Q: What does rigid-ion Morse (force field) give for Ca2ZnO3 in No. 164?
A: The B_0 is 131 GPa.

Q: What does hybrid DFT (HSE06) give for Sc3InSe3S3 in No. 146?
A: The ΔH_f is -1.63 eV atom⁻¹.

Q: What does DFT (r2SCAN) give for 1T-GeS2 in P-3m1?
A: The theoretical E_g is 0.96 eV.
In experiments on GeS2 (phase not stated), the band gap is 3.4 eV.

Task: estimate the hybrid DFT (HSE06) result for Mn2Fe3Tl4 in No. 164 (under 12 GPa).
Answer: total magnetic moment per atom 1.82 μ_B/atom

Q: What does optB88-vdW give for Cd3S2Te in No. 9 (remark: doubtful: it includes the strain energy of another functional's geometry)?
A: The ΔE relative to the Imm2 configuration is -1.763 meV/atom.

Q: What does DFT (PBEsol) give for RhFeP2 in No. 11?
A: The DOS within ~0.2 eV of E_F is 0.248 states/eV per atom.

Task: estimate the SevenNet-l3i5+D3(BJ) (machine-learned potential) result for NaAlTiSe4 in No. 82.
Answer: ΔH_f -0.92 eV atom⁻¹

Q: What does MACE-MPA-0 (machine-learned potential) give for MnRuNi2Al4 in No. 123?
A: The isotropic shear modulus μ (Hill approximation) is 77.81 GPa, the isotropic Young's modulus in the Voigt–Reuss–Hill (VRH) scheme is 200.9 GPa, the C11 is 289.9 GPa, the C12 is 75.74 GPa, the C13 is 125.7 GPa and the C33 is 209.7 GPa.

Task: estimate the DFT (PBEsol) result for Pb3Zn3S2Se4 in No. 156 (remark: doubtful).
Answer: average ε_∞ 8.705 and directionally averaged long-wavelength refractive index 2.950

Task: estimate the rev-vdW-DF2 result for NbAs (niobium arsenide) in No. 109 (keeping the NbP lattice).
Answer: theoretical E_g 0.00 eV
As measured, unstrained NbAs (I41md) has a band gap of 0 eV (a metal, no gap).

Task: estimate the DFT (r2SCAN) result for Ti3Ir2NiIn2Si in No. 38.
Answer: unit cell dimension a 3.031 Å, b-axis lattice constant 12.51 Å, lattice constant c 7.416 Å, ρ 9.973 g/cm3 and average nearest-neighbour interatomic distance 2.531 Å

Q: What does DFT (PBEsol) give for CrNi3As2 in Ibam?
A: The total magnetic moment per atom is 0.05 μ_B/atom.

Q: What does hybrid DFT (HSE06) give for Sr2Cu2CdO2Se2 in I4/mmm (remark: doubtful: it includes the strain energy of another functional's geometry)?
A: The ΔH_f is -1.42 eV atom⁻¹.

Task: estimate the DFT (r2SCAN) result for NaBaZnSb in F-43m.
Answer: isotropic shear modulus μ (Hill approximation) 10.48 GPa, isotropic Young's modulus in the Voigt–Reuss–Hill (VRH) scheme 27.73 GPa, C11 44.83 GPa, C12 16.75 GPa and C44 8.60 GPa

Task: estimate the DFT (r2SCAN) result for ScAgSe2 in No. 164 ((10-10) in-plane biaxial strain of +2.25%, no out-of-plane cell relaxation).
Answer: theoretical direct band gap 1.622 eV

Task: estimate the HLE16 result for Mg3CrN4 in No. 12.
Answer: conduction-band effective mass 1.27 m₀

Task: estimate the hybrid DFT (HSE06) result for B1 aluminum nitride (uniaxially strained by -2% along [110]).
Answer: ρ 4.215 g/cm3, average nearest-neighbour interatomic distance 1.993 Å, d_min(N–first shell) 1.993 Å, first-shell N bond distance (max.) 2.033 Å and average strain perpendicular to the loading direction 0.321 %
Measurements on unstrained AlN (hexagonal, P63mc) find a density of 3.2 g/cm³.

Task: estimate the HSE12s result for AlB2-type tantalum diboride (strained +3.6% in shear between [0001] and [11-20]).
Answer: DOS within ~0.2 eV of E_F 0.281 states/eV per atom and mean magnitude of the group velocity on the Fermi surface 10.09 10⁵ m/s

Task: estimate the hybrid DFT (HSE06) result for TlRbSn2O3 in No. 166 (keeping the CsRbSn2O3 lattice).
Answer: average nearest-neighbour interatomic distance 2.368 Å and average of the 6 shortest interatomic distances from the Tl site 3.244 Å

Task: estimate the DFT (r2SCAN) result for Mo10CuRhAl4 in No. 121.
Answer: theoretical E_g 0.00 eV

Task: estimate the DFT (PBEsol) result for post-perovskite MgGeO3 in Cmcm (-2% biaxial strain in the (100) plane).
Answer: theoretical direct band gap 2.937 eV
Measurements on unstrained MgGeO3 (Pbca) find an optical gap of 5.68 eV (polycrystal, 295 K, diffuse reflectance).

Q: What does r²SCAN+D3(BJ) give for GaAs5Se6Te3 in No. 156?
A: The unit cell dimension a is 3.858 Å, the lattice constant c is 28.24 Å, the ρ is 5.934 g/cm3, the average nearest-neighbour interatomic distance is 2.683 Å, the d_min(Te–first shell) is 2.927 Å and the first-shell Te bond distance (max.) is 2.945 Å.

Q: What does hybrid DFT (HSE06) give for V (vanadium) in No. 229 (uniaxially strained by +1.5% along [111])?
A: The mean atomic volume is 13.0 Å^3/atom.
In the lab, unstrained V (Im-3m) shows a volume of 13.94 Å³/atom (diffraction).

Q: What does DD-RSH-CAM give for C46H54Si2 in No. 2 (under 2 GPa)?
A: The theoretical E_g is 2.25 eV.